DFT results

Compound	Symmetry	Functional	Result	experimental value
RhPo3	Pnma	r²SCAN+D4, from the Fermi surface	directionally averaged Drude plasma energy 2.84 eV	-
CsSnI3	Pmmm	r2SCAN	highest hole effective mass in any crystal direction 1.331 m_0; separation ΔE between the top valence band and the next lower band at the hole band edge 1.45 eV	-
monoclinic niobium(IV) telluride	-	r²SCAN, from the Fermi surface	directionally averaged Drude plasma energy 2.15 eV	-
AlCaTeBr3	P3m1	r2SCAN	D_calc 3.51 g/cc; energy relative to competing phases 3 meV atom⁻¹; cohesive energy per atom 3.59 eV/atom	-
PdLi2Sb	F-43m	PBEsol with the coupling to phonons	electronic specific heat coefficient γ 4.14 mJ/(mol K²)	-
InIr2Sc	Fm-3m	PBEsol	D_calc 13.92 g/cc; total density of states (TDOS) at EF 0.12 per eV per atom	-
Y2AsTe	R-3m	r2SCAN	ΔEf -1.76 eV/atom	-
BaNb2O6	Pbam	r2SCAN	cell volume per atom 13.9 Å³ per atom	BaNb2O6 (P21/c): volume = 13.86 Å³/atom (diffraction)
KTe	P63/mmc	r2SCAN	magnetic moment 0.00 μB per atom	-
AgCuO2	C2/m	r2SCAN	ΔEf -0.48 eV/atom	-
SnInNi3S2	R-3m	r2SCAN	phonon-limited resistivity at room temperature along the most conductive direction (r2SCAN) 18.47 micro-ohm cm; ρ_max/ρ_min over crystal directions in r2SCAN 3.12; phonon contribution to the resistivity at 77 K (Ziman formula, r2SCAN meta-GGA) 3.84 micro-ohm cm; temperature coefficient of the phonon-limited resistivity at room temperature in r2SCAN 0.37 % per K; Drude transport lifetime τtr at room temperature 14.0 fs; r2SCAN plasma frequency 3.82 eV	-
V2Pd3S8	Pbam	r2SCAN	computed Kane energy EP of the lowest direct interband transition 0.21 eV	-
VO2(ClO2)	Cmc21	r²SCAN, of the electrons alone, at long wavelengths	n_max − n_min 0.686; index of refraction 2.246	-
Ga3AsO6	Pm	r²SCAN+D4	D_calc 5.07 g/cc; energy relative to competing phases 65 meV atom⁻¹	-
SnCuSc	P63mc	r2SCAN	phonon-limited resistivity at room temperature along the most conductive direction (r2SCAN) 16.58 micro-ohm cm; ρ_max/ρ_min over crystal directions in r2SCAN 2.92; phonon contribution to the resistivity at 77 K (Ziman formula, r2SCAN meta-GGA) 3.09 micro-ohm cm; temperature coefficient of the phonon-limited resistivity at room temperature in r2SCAN 0.366 % per K; electron transport lifetime τtr at room temperature (Drude model, r2SCAN) 58.8 fs; r2SCAN plasma frequency 1.98 eV	-
Chevrel-phase Mo6YS8	-	r2SCAN	spin polarization of the current (negative for minority spin) 0.0 %; minimum plasma energy ħω_p over all directions 1.04 eV; maximum plasma frequency over all directions 2.11 eV; ρλ figure of merit 47.1 10⁻¹⁶ Ω m²; ρλ along the best axis 23.2 10⁻¹⁶ Ω m²; ρ × λ (worst-case axis) 97.7 10⁻¹⁶ Ω m²	-